| crystal | space group | functional | result | experiment |
|---|---|---|---|---|
| monoclinic ScAg$_4$F$_7$ | C2/m | r2SCAN | valence-band separation E$_{v1}$ − E$_{v2}$ 0.01 eV | - |
| rhombohedral Cd$_2$KIO$_6$ | R3 | r2SCAN shifted to the HSE06 gap | refractive index perpendicular to the c axis at 589 nm 1.92; n (E ∥ c, λ = 589 nm) 1.90 | - |
| monoclinic SnBi$_4$S$_7$ | P2$_1$/m | r2SCAN+rVV10 | occupation n_3p per S atom 4.6; DOS-weighted average of E − E$_{VBM}$ over occupied S 3p states -2.66 eV | - |
| monoclinic Zn$_{11}$AuLa | C2/m | r2SCAN | reflection dip wavelength λ$_{dip}$ 670 nm; reflectance at the dip 67 % | - |
| RbBiCuBr6 | P1 | r2SCAN+U+rVV10 | main component V$_{zz}$ of the EFG tensor at Rb -1.16 ×10²¹ V/m²; EFG asymmetry parameter η at the Rb site 0.70; magnitude of the Rb quadrupole coupling constant 3.73 MHz; highest pure quadrupole resonance frequency of rubidium 2.01 MHz; main component V$_{zz}$ of the EFG tensor at Bi -16.2 ×10²¹ V/m²; EFG asymmetry parameter η at the Bi site 0.98 | - |
| tetragonal Pt$_7$HfGe$_2$ | I4/mmm | r2SCAN | volume per atom 16 A^3/atom | - |
| monoclinic Ag$_5$Si$_2$Te$_7$ | C2 | r2SCAN+rVV10 | volume per atom 30 A^3/atom | - |
| Mg2UMoO6 | R3 | r2SCAN+U | E$_{form}$ -2.9 eV atom⁻¹ | - |
| orthorhombic Zr$_5$Mg$_3$ | Pmm2 | r2SCAN | E$_{form}$ 0.0 eV atom⁻¹ | - |
| LaPdAu2 | Pmmn | r2SCAN | occupation n_5d per La atom 2.3; mean energy of the filled lanthanum 5d states measured from the Fermi level -3.00 eV; occupation n_4f per La atom 0.2; mean energy of the filled lanthanum 4f states measured from the Fermi level -2.93 eV; occupation n_4d per Pd atom 9.3; mean energy of the filled palladium 4d states measured from the Fermi level -2.76 eV | - |
| trigonal yttrium oxyselenide | P$\bar{3}$m1 | r2SCAN | Bader partial charge averaged over Y sites 2.14 e; Bader partial charge averaged over O sites -1.45 e; Bader partial charge averaged over Se sites -1.39 e | - |
| AlMnCu$_2$ Heusler alloy | Fm$\bar{3}$m | r2SCAN | rigidity modulus 53.9 GPa; elastic modulus 142 GPa; Poisson's coefficient ν 0.32; theoretical density 6.74 g/cm^3; B 131 GPa; universal anisotropy index A^U 6.1 | shear modulus = 50.9 GPa (300 K, Hill average of the elastic constants measured by Michelutti et al.), Young's modulus = 132.2 GPa (300 K, Hill average of the elastic constants measured by Michelutti et al.), Poisson's ratio = 0.3 (300 K, Hill average of the elastic constants measured by Michelutti et al.), density = 6.55 g/cm³ (bcc, 298 K), bulk modulus = 109.9 GPa (300 K, from the elastic constants measured by Michelutti et al.) |
| triclinic PbPF$_6$Br | P1 | r2SCAN | m*$_{DOS}$ (electrons) 3.0 m_e; effective density of states in the conduction band at room temperature 1.3e+20 cm^-3; energy separation to the next conduction band 0.91 eV; m$_h$* 2.0 m_e; hole DOS mass m$_{dh}$ 5.5 m_e; 300 K effective density of valence-band states N$_V$ 3.3e+20 cm^-3 | - |
| orthorhombic gallium orthoniobate | Pnc2 | r2SCAN shifted to the HSE06 gap | photon energy at which the direct absorption coefficient reaches 1 μm⁻¹ 4.84 eV; calculated offset of the absorption onset above the band gap 0.14 eV; photon energy at which the direct absorption coefficient reaches 10 μm⁻¹ 5.00 eV; direct-transition absorption coefficient α(589 nm) 0.00 per μm; maximum theoretical PV efficiency for a 0.5-micrometer-thick absorber (direct absorption only) 0.0 % | - |
| monoclinic PdNi$_2$F$_8$ | C2/m | r2SCAN+U | rigidity modulus 33.4 GPa; elastic modulus 88.7 GPa; Poisson's coefficient ν 0.33; theoretical density 4.90 g/cm^3; B 85.2 GPa; universal anisotropy index A^U 1.4 | - |
| orthorhombic Cs$_8$Sb$_2$Te | Immm | r2SCAN+rVV10 | Bader partial charge averaged over Cs sites 0.66 e; Bader partial charge averaged over Sb sites -1.89 e; Bader partial charge averaged over Te sites -1.47 e | - |
| rhombohedral Al$_3$CuTi$_2$ | R$\bar{3}$m | r2SCAN | spectral extent of optical hyperbolicity 0.00 eV; mean ε2 over 800–2500 nm (interband only, no Drude term) 36 | - |
| Sr2Rh4AuSb3 | P-4m2 | r2SCAN | calculated band gap 0.0 eV | - |
| BiSeCl | Pnma | r2SCAN+rVV10 | occupation n_6s per Bi atom 2.0; DOS-weighted average of E − E$_{VBM}$ over occupied Bi 6s states -9.55 eV; occupation n_6p per Bi atom 2.2; occupation n_4p per Se atom 4.5; DOS-weighted average of E − E$_{VBM}$ over occupied Se 4p states -1.49 eV; occupation n_3p per Cl atom 5.5 | - |
| tetragonal IrLa$_4$ | I4$_1$/amd | r2SCAN | unscreened plasma frequency 2.47 eV; Fermi velocity v$_F$ (rms) 2.97 ×10⁵ m/s; ρ·λ 25.8 ×10⁻¹⁶ Ω m²; smallest intraband plasma frequency 2.43 eV; plasma frequency along the direction where it is highest 2.55 eV; resistivity–mean free path product along the best axis 24.3 ×10⁻¹⁶ Ω m² | - |
| Na2MgGeO4 | Pc | r2SCAN | rigidity modulus 32.8 GPa; elastic modulus 85.8 GPa; Poisson's coefficient ν 0.31; theoretical density 3.22 g/cm^3; B 73.2 GPa; universal anisotropy index A^U 0.60 | - |
| C15 Co$_2$Hf | - | r2SCAN | magnetic moment 0.7 Bohr magnetons per atom | - |
| Ta2PdSe6 | C2/m | r2SCAN+rVV10 | Pd 4d contribution to N(E$_F$) in states per eV per Pd atom 0.049; Ta 5d contribution to N(E$_F$) in states per eV per Ta atom 0.41; Se 4p contribution to N(E$_F$) in states per eV per Se atom 0.045 | - |
| orthorhombic Zn$_3$HfMg | Cmcm | r2SCAN | C$_{abs}$/V of a small sphere in water (400–700 nm) 14 μm²/μm³; C$_{abs}$/V of a small sphere in water (700–1350 nm) 4.4 μm²/μm³ | - |